Q: What does LDA give for hexagonal MgZr3 [P6_3/mmc]?
A: The volume per atom is 21 Å³/atom.

Task: estimate the PET-MAD-S 1.6 (machine-learned potential) result for rhombohedral ZnCdSeTe [R3m].
Answer: volume per atom 29 Å³/atom

Q: What does WC give for TiTa2C3 [Immm]?
A: The volume per atom is 11 Å³/atom.

Task: estimate the HSE result for tetragonal Co4Ga3Ge [P4/mmm] ([110] axis strained uniaxially by +1%) (remark: doubtful).
Answer: volume per atom 12 Å³/atom

Q: What does PET-OMat-S (machine-learned potential) give for Pb2Si [I-4m2]?
A: The volume per atom is 35 Å³/atom.

Q: What does r²SCAN+D3(BJ)-ATM give for tetragonal MgSc2Se4 [I-42m]?
A: The volume per atom is 29 Å³/atom.

Q: What does MACE-MPA-0+D3(BJ) (machine-learned potential) give for rhombohedral MgZrN2 [R-3m] ((0001)-plane biaxial strain: +2%)?
A: The volume per atom is 12 Å³/atom.

Q: What does GGA-PBEsol give for monoclinic BaAuO2 [C2/m]?
A: The volume per atom is 18 Å³/atom.

Q: What does MACE-MPA-0 (machine-learned potential) give for monoclinic Co3IrPt8 [C2/m]?
A: The volume per atom is 15 Å³/atom.

Q: What does rVV10 give for tetragonal GeSe [I4/mmm] (at a pressure of 2 GPa)?
A: The volume per atom is 24 Å³/atom.
As measured, GeSe (Pnma) at ambient pressure has a volume of 22.57 Å³/atom (diffraction).

Task: estimate the GGA-PBEsol result for tetragonal NdRuAsO [P4/nmm].
Answer: volume per atom 17 Å³/atom

Q: What does rVV10 give for InSbS3 [C2/m] (+0.5% biaxial strain in the (100) plane)?
A: The volume per atom is 25 Å³/atom.